First-principles data

orthorhombic Cu2CdHfSe2Te2 (Fmm2) | DFT-PBEsol (remark: doubtful) | static dielectric constant κ: 13.7
rhombohedral In4AlAs5 (R3m) | DFT-PBEsol | bulk modulus B_0: 58 GPa
CaCd2ZnTe4 (R3m) | HISS+SOC | calculated minimum direct band gap: 1.700 eV
L21 MnNi2Al | DFT (LDA) | E_form: -0.33 eV/atom [experimental value: MnNi2Al (alloy, Pm-3m): formation enthalpy = -128 kJ/mol (high-temperature direct reaction calorimetry)]
CaS3 (Aea2) | DFT (r2SCAN) (remark: doubtful) | direction-averaged optical dielectric constant: 5.506 | isotropically averaged refractive index n(λ → ∞): 2.347
Zr2TiAu (P4/mmm), +0.8% biaxial strain in the (100) plane | PET-OMat-S (machine-learned potential) (remark: without LO-TO splitting) | maximum zone-center phonon frequency (no LO-TO splitting): 237 cm⁻¹
beta-HfNBr (R-3m) | HSE06+D3(BJ) | calculated band gap: 2.74 eV
tetragonal MgZnPb2As4 (I-4) | DFT-PBEsol | Voigt–Reuss–Hill shear modulus: 20.77 GPa | polycrystalline Young's modulus (Hill): 54.71 GPa | C11: 65.29 GPa | C12: 41.53 GPa | C13: 40.84 GPa | C33: 71.76 GPa
rhombohedral Ga5P3AsSb (R3m) | AM05 | calculated band gap: 0.00 eV
SrZnSeO5 (C2/c) | r²SCAN+D3(BJ)-ATM | electron band mass: 0.37 m_e
tetragonal Rh2NiIn4 (I4/mmm) | DFT-PBEsol | volume per atom: 17.8 Å3/atom
B2 iron monosilicide, under biaxial strain of +2% in the (111) plane, other dimensions fixed | hybrid DFT (HSE06) | softest optical mode frequency at q = 0 (negative if unstable): 274.5 cm⁻¹